Calculated properties

At the DFT (r2SCAN) level, Na substituting for Ba (site 2 of 2) in 6H-BaFeO3 (space group P63/mmc) (1 in 6) shows an a-axis lattice constant of 5.594 Å, a unit-cell parameter c of 13.62 Å, a mean dopant-site bond length (CN = 12) of 2.814 Å and a change in average atomic volume of -1.458 %.

According to DFT (r2SCAN), a Ge-for-Sb substitution in In2Al2As3Sb (space group P3m1, #156) (1 in 4) has an a-axis lattice constant of 4.211 Å, a unit-cell parameter c of 13.97 Å, a mean dopant-site bond length (CN = 4) of 2.513 Å and a change in average atomic volume of -1.515 %.

According to DFT (r2SCAN), Ba4AuGa (space group P4/mmm, #123) has an a-axis lattice constant of 4.094 Å and a unit-cell parameter c of 15.56 Å.

According to DFT (r2SCAN), AgS2 (space group P2/c) has an a-axis lattice constant of 8.125 Å, a b lattice parameter of 4.145 Å and a unit-cell parameter c of 8.762 Å.

According to DFT (r2SCAN), a Sb-for-Sn substitution in Rh3BSn (space group I4/mcm, #140) (1 in 6) has an a-axis lattice constant of 5.722 Å, a unit-cell parameter c of 8.520 Å, a mean dopant-site bond length (CN = 8) of 2.719 Å and a change in average atomic volume of 0.178 %.

According to DFT (r2SCAN), MgYZn (space group P-62m, #189) has an a-axis lattice constant of 7.516 Å, a unit-cell parameter c of 4.155 Å, a crystal density of 4.376 g/cc, an average nearest-neighbor distance of 2.902 Å and a shortest interatomic distance of 2.773 Å.

According to DFT-PBEsol, a Hg-for-Ga substitution in InGaAsSb (space group P3m1, #156) (1 in 9) has an a-axis lattice constant of 4.307 Å, a unit-cell parameter c of 7.134 Å, a mean dopant-site bond length (CN = 4) of 2.712 Å and a change in average atomic volume of 0.770 %.

At the DFT-PBEsol level, a Lu-for-vanadium substitution in L12 VPd3 (1 in 8) shows an a-axis lattice constant of 3.859 Å, a mean dopant-site bond length (CN = 12) of 2.802 Å and a change in average atomic volume of 1.728 %.

At the DFT (r2SCAN) level, Sr2CaAu4Ga3 (space group P-4m2) shows an a-axis lattice constant of 4.545 Å and a unit-cell parameter c of 11.24 Å.

According to r2SCAN+D3(BJ), GaAlTeSe (space group P3m1, #156) has an a-axis lattice constant of 3.916 Å and a unit-cell parameter c of 33.38 Å.

At the DFT (r2SCAN) level, Co3Sn4 (space group R-3m, #166) shows an a-axis lattice constant of 4.038 Å, a unit-cell parameter c of 26.57 Å, a crystal density of 8.651 g/cc, an average nearest-neighbor distance of 2.541 Å and a shortest interatomic distance of 2.473 Å.

At the DFT (r2SCAN) level, an Ag-for-Cu substitution (7-fold site) in SrCuBi (space group R3m, #160) (1 in 8) shows an a-axis lattice constant of 4.647 Å, a unit-cell parameter c of 27.80 Å, a mean dopant-site bond length (CN = 7) of 3.026 Å and a change in average atomic volume of 1.288 %.

According to r2SCAN+D3(BJ), an As-for-Te substitution (site 1 of 2) in In4Te2SeS (space group R3m, #160) (1 in 8) has an a-axis lattice constant of 4.148 Å, a unit-cell parameter c of 50.07 Å, a mean dopant-site bond length (CN = 3) of 2.588 Å and a change in average atomic volume of -1.929 %.

At the DFT (r2SCAN) level, a sheet of Mo2VSe5Te shows an a-axis lattice constant of 3.363 Å, a b lattice parameter of 17.52 Å and a distance between the outermost atomic planes of 3.533 Å.

According to DFT (r2SCAN), Pb substituting for Sb in Ag2SnSbTe4 (space group P2/m) (1 in 4) has an a-axis lattice constant of 7.407 Å, a b lattice parameter of 4.314 Å, a unit-cell parameter c of 7.476 Å, a mean dopant-site bond length (CN = 6) of 3.181 Å and a change in average atomic volume of 0.349 %.

At the HSE06+D3 level, AgNCO (space group Cmcm, #63) shows an a-axis lattice constant of 4.018 Å, a b lattice parameter of 10.82 Å and a unit-cell parameter c of 5.857 Å. Measurements on AgNCO (Cmcm) find a = 3.88, b = 10.752, c = 5.804 Å (crystal structure redetermination, on the paper's own axes).

According to DFT-PBEsol, a Ni-for-Ru substitution in VMnRuZn (space group F-43m, #216) (1 in 8) (remark: doubtful) has an a-axis lattice constant of 5.851 Å, a mean dopant-site bond length (CN = 8) of 2.522 Å and a change in average atomic volume of -0.924 %.

According to DFT (r2SCAN), As substituting for Ge in SnGeSi (space group I-4m2) (1 in 10) has an a-axis lattice constant of 4.182 Å, a unit-cell parameter c of 17.67 Å, a mean dopant-site bond length (CN = 4) of 2.594 Å and a change in average atomic volume of 0.681 %.

According to rVV10, TiSn3SSe7 (space group Cm, #8) has an a-axis lattice constant of 13.45 Å, a b lattice parameter of 7.706 Å and a unit-cell parameter c of 13.66 Å.

According to DFT (r2SCAN), Sc2ZrPd3 (space group P4/mmm) has an a-axis lattice constant of 3.252 Å, a unit-cell parameter c of 10.21 Å, a crystal density of 7.691 g/cc, an average nearest-neighbor distance of 2.838 Å and a shortest interatomic distance of 2.814 Å.

At the hybrid DFT (HSE06) level, Ba2ZnO2Cl2 (space group C2/m, #12) shows an a-axis lattice constant of 11.66 Å, a b lattice parameter of 4.170 Å and a unit-cell parameter c of 7.895 Å.

According to DFT (r2SCAN), KNaTiF6 (space group P312) has an a-axis lattice constant of 5.631 Å and a unit-cell parameter c of 5.373 Å.

According to hybrid DFT (HSE06), a S-for-Sb substitution in Rb2SnSb2 (space group C2/c, #15) (1 in 12) has an a-axis lattice constant of 10.80 Å, a b lattice parameter of 14.81 Å, a unit-cell parameter c of 7.543 Å, a mean dopant-site bond length (CN = 2) of 2.916 Å and a change in average atomic volume of -1.071 %.

According to DFT (r2SCAN), ScFe2Pt9 (space group P4/mmm, #123) (remark: not the ground state) has an a-axis lattice constant of 3.923 Å and a unit-cell parameter c of 11.75 Å.